DFT results

With PBEsol, we obtain for a (010)-oriented surface of In4HgSe3 (space group Pmn21) (8.0 Å thick layer) a theoretical electronic band gap of 0.45 eV.
Calculations on a neutral tin-on-silicon antisite defect (next to 2 C) in GeSi3C3Sn (space group C2) (32-atom supercell, referenced to the pure elements) with LDA (remark: doubtful: it includes the strain energy of another functional's geometry) yield a defect formation enthalpy ΔHf of 1.89 eV.
Calculations on a neutral nickel-on-cobalt antisite defect (next to 7 Co and 5 Ni) in Co4Ni3 (space group P63/m) (simulation box of 28 atoms) with SOGGA yield a near-Fermi-level density of states (DOS, window half-width ≈ 0.4 eV) of 1.091 states/eV per atom, a degree of spin polarisation around EF of -67.08 %, a total magnetization of the cell of 33.34 μB and a maximum local spin moment of 1.683 μB.
Calculations on neutral interstitial copper in IrCuB (space group Fdd2) (simulation box of 24 atoms) with PBEsol yield a largest displacement magnitude among host-lattice atoms of 0.359 angstrom.
Calculations on the neutral zinc vacancy (site 3 of 3) in CdZnSSe (space group Pmm2) (simulation box of 24 atoms) with TASK yield a theoretical width of the largest electronic gap close to EF of 2.556 eV and a theoretical energy gap between occupied and unoccupied states of 0.000 eV. In experiments on Cd0.5Zn0.5S0.5Se0.5 (wurtzite, P63mc), the band gap is 2.43 eV (film, 300 K, optical transmission).
Calculations on the neutral selenium vacancy (site 4 of 7) in Mg2Cd4ZnSe7 (space group R3m) (simulation box of 42 atoms) with r²SCANh yield a theoretical width of the largest electronic gap close to EF of 1.890 eV and a theoretical energy gap between occupied and unoccupied states of 1.890 eV.
With r²SCAN+rVV10+SOC, we obtain for lead substituting for molybdenum (6-fold site) in WMo9Ge6 (space group C2) (1/18 substitution) (remark: doubtful: it includes the strain energy of another functional's geometry) an energy of substitution of 4.50 eV.
With WC, we obtain for the (100) surface of InAl4PSb4 (space group I-4) (4.8 Å film) a work function of 4.68 eV.
With PBEsol, we obtain for La3Pt3InGaSn (space group Pm) a near-Fermi-level density of states (DOS, window half-width ≈ 0.4 eV) of 0.560 states/eV per atom, a G_Hill of 40.97 GPa, a Hill-averaged Young's modulus of 108.4 GPa, a highest phonon frequency at q = 0 for the cell used in the calculation of 171.0 1/cm, a mixing energy relative to La3Pt3InSn2 and La3Pt3InGa2 in the Amm2 structure of 1.381 meV per atom and a Poisson's ratio (Hill) of 0.323.
Calculations on MgZr3 (space group Pmmn) with MS-B86bl yield a formation energy of 0.04 eV per atom.
Calculations on a neutral tellurium-on-molybdenum antisite defect (site 2 of 3) in TaMo3Se7Te (space group P3m1) (36-atom supercell, referenced to the pure elements) with HSE06 (remark: doubtful: it includes the strain energy of another functional's geometry) yield a defect formation enthalpy ΔHf of 5.11 eV.
With r²SCAN+rVV10, we obtain for a neutral sulfur-on-tin antisite defect in PdSnS4 (space group C2/m) (36-atom supercell, referenced to the pure elements) a defect formation enthalpy ΔHf of 3.20 eV.
Calculations on antimony substituting for bismuth (next to 3 Cl and 3 Se) in Bi2SSeCl2 (space group P3m1) (1/8 substitution) with HSE06+D3 yield an a-axis lattice constant of 4.051 angstrom, a lattice parameter c of 12.47 angstrom, a ⟨d⟩ from the doped site to its 6 NNs of 2.859 angstrom and a relative change in mean atomic volume of -0.437 %.
Calculations on a (100)-oriented surface of Au2Zn2In (space group P4/mbm) (11.7 Å thick layer) with r²SCAN yield a work function of 4.51 eV.
With TM, we obtain for a (10-11)-oriented surface of In3Se2 (space group R-3m) (7.0 Å thick layer) (remark: doubtful: it includes the strain energy of another functional's geometry) a surface energy γ of 0.59 J/m2.
Calculations on Nb substituting for Zr in Hf3ZrC2S2 (space group P3m1) (1 in 4) with r²SCAN yield a near-Fermi-level density of states (DOS, window half-width ≈ 0.4 eV) of 0.245 states/eV per atom.
Calculations on the neutral calcium vacancy in CaPdNiAl5 (space group Imm2) (32-atom supercell, referenced to the pure elements) with r²SCAN+rVV10 (remark: doubtful: it includes the strain energy of another functional's geometry) yield a defect formation enthalpy ΔHf of 3.78 eV.
Calculations on the (11-20) surface of Ru2CoNi (space group R-3m) (7.8 Å film) with HSE06 yield a near-Fermi-level density of states (DOS, window half-width ≈ 0.2 eV) of 0.435 states/eV per atom, a degree of spin polarisation around EF of -13.18 % and a maximum local spin moment of 2.282 μB.
Calculations on Se substituting for Br (site 1 of 2) in Rb2WClBr5 (space group I4mm) (1 in 20) with r²SCAN yield a near-Fermi-level density of states (DOS, window half-width ≈ 0.4 eV) of 0.712 states/eV per atom.
With SCAN+rVV10, we obtain for Sr8AuAs5 (space group I-4) a theoretical width of the largest electronic gap close to EF of 1.093 eV and a theoretical energy gap between occupied and unoccupied states of 1.093 eV.
With HSE06, we obtain for a neutral Sr-on-K antisite in K2SrZn2S4 (space group C2/m) (27-atom cell, from the pure elements) (remark: doubtful: it includes the strain energy of another functional's geometry) a defect formation enthalpy ΔHf of 0.62 eV.
With HSE03, we obtain for Mo4MgAl19 (space group P1) (intermediate defect pair) a near-Fermi-level density of states (DOS, window half-width ≈ 0.4 eV) of 0.164 states/eV per atom.
With rev-vdW-DF2, we obtain for a two-dimensional crystal of AsSeCl (space group P3m1) (2 ML) a mh* (harmonic average over directions) of 0.826 m_0.
Calculations on TiVMo2N4 (space group P2/m) with r²SCAN yield an a-axis lattice constant of 4.883 angstrom, a length of lattice vector b of 2.832 angstrom, a lattice parameter c of 5.520 angstrom, a calculated density of 7.542 g/cc, an average nearest-neighbor distance ⟨dNN⟩ of 2.118 angstrom and an average distance between Ti and its 6 nearest neighbours of 2.149 angstrom.